formula & space group & system & functional & remark & result & expt. \\
\hline
SrGa2ZrO6 & R32 & - & PBE0@PBE & - & calculated VBM–CBM gap 5.85 eV & - \\
tetragonal hafnia (HfO$_2$) & No. 137 & +3% uniaxial strain along [100] & PET-OMAD-S (machine-learned potential) & - & ΔE vs. the undeformed cell 7.155 meV/atom; uniaxial tensile stress (negative in compression) 7.122 GPa & - \\
rhombohedral Zn$_5$MgS$_6$ & No. 146 & - & SevenNet-0 (machine-learned potential) & - & Voigt–Reuss–Hill shear modulus 27.89 GPa; E$_{VRH}$ 73.44 GPa; elastic stiffness c11 107.9 GPa; elastic stiffness c12 52.21 GPa; elastic stiffness c13 42.56 GPa; elastic stiffness c33 111.1 GPa & - \\
tetragonal AlGa$_3$As$_4$ & No. 115 & -1% biaxial strain in the (001) plane & r2SCAN+D3(BJ) & - & ΔE vs. the undeformed cell 1.781 meV/atom; average in-plane stress (tensile positive) -1.293 GPa & - \\
HfZrNbN3 & P3m1 & +2.4% biaxial strain in the (10-10) plane & PET-MAD-S 1.6 (machine-learned potential) & - & cell volume per atom 11.9 Å³/atom & - \\
hexagonal MoHfN$_2$ & No. 187 & -2% biaxial strain in the (0001) plane & PET-MAD-S 1.6 (machine-learned potential) & - & cell volume per atom 10.3 Å³/atom & - \\
epsilon-iron monosilicide & - & - & MACE-MPA-0 (machine-learned potential) & - & cell volume per atom 10.7 Å³/atom & - \\
orthorhombic Cu$_2$CsBr$_3$ & No. 63 & +1% uniaxial strain along [010] & HSE03 & - & calculated VBM–CBM gap 2.82 eV & unstrained Cu2CsBr3 (Cmcm): optical gap = 3.89 eV (powder, photoluminescence excitation peak at room temperature) \\
cubic Sr$_3$PCl$_3$ & No. 221 & - & GGA-PBEsol & - & formation energy from the elements -2.09 eV/atom & - \\
PbGeSSe & Pmn21 & - & RPBE & - & calculated lowest direct bandgap 0.498 eV & - \\
β-silicon carbide & - & - & Vashishta (force field) & - & energy relative to the R3m phase -10.21 meV/atom & - \\
monoclinic AlB$_4$N$_4$As & No. 8 & - & GFN1-xTB (tight binding) & without LO-TO splitting & highest optical phonon frequency at Γ 1342 cm^-1 & - \\
orthorhombic In$_8$CdNi & No. 21 & - & GGA-PBEsol & - & cell parameter a 6.670 Å; lattice constant b 11.09 Å; cell length c 6.434 Å; calculated density 7.604 g/cm³; average nearest-neighbour interatomic distance 2.683 Å & - \\
orthorhombic MoPbO$_5$ & No. 38 & on the lattice of SnMoO5 & GGA-PBE & doubtful & density of electronic states g(E) within roughly 0.2 eV on either side of the Fermi level 0.062 states/eV per atom & - \\
hexagonal Sn$_2$Fe$_3$Cr$_3$ & No. 187 & - & PET-OMat-S (machine-learned potential) & without LO-TO splitting & highest optical phonon frequency at Γ 267 cm^-1 & - \\
rhombohedral PbSnNi$_3$S$_2$ & No. 166 & - & GGA-PBEsol & - & density of electronic states g(E) within roughly 0.2 eV on either side of the Fermi level 0.527 states/eV per atom & - \\
rhombohedral ZnCdTeSe & No. 160 & +3.6% shear strain between [1-100] and [0001] & PET-OMAD-S+D3(BJ) (machine-learned potential) & - & ΔE vs. the undeformed cell 1.589 meV/atom; shearing stress 0.519 GPa & - \\
tetragonal Ga$_2$Fe$_3$Nb$_3$C$_2$ & No. 115 & - & GGA-PBE & - & cell volume per atom 13.6 Å³/atom & - \\
monoclinic W$_2$Ta$_3$C$_5$ & No. 12 & -1.5% biaxial strain in the (001) plane & GGA-PBEsol & - & maximum first-shell bond length around tantalum 2.222 Å; strain component in the direction normal to (001) 1.026 % & - \\
hexagonal Co$_3$Zr$_3$Ge$_2$Si & No. 174 & - & MACE-MPA-0 (machine-learned potential) & - & cell volume per atom 15.4 Å³/atom & - \\
trigonal Ni$_3$PdCo$_2$ & No. 156 & -4.5% biaxial strain in the (0001) plane & EAM (force field) & - & cell volume per atom 11.1 Å³/atom & - \\
monoclinic Bi$_3$AgNa$_2$S$_6$ & No. 12 & +0.5% biaxial strain in the (001) plane & GGA-PBE & - & maximum first-shell bond length around sodium 2.960 Å; strain component in the direction normal to (001) -0.558 % & - \\
rhombohedral Ta$_5$Zr$_3$C$_8$ & No. 166 & -0.8% uniaxial strain along [0001] & GGA-PBEsol & - & density of electronic states g(E) within roughly 0.4 eV on either side of the Fermi level 0.281 states/eV per atom; ΔE vs. the undeformed cell 1.083 meV/atom; uniaxial tensile stress (negative in compression) -3.595 GPa & - \\
InGaAlAs3 & P3m1 & - & LDA & - & Debye temperature from elastic constants 313.5 K & - \\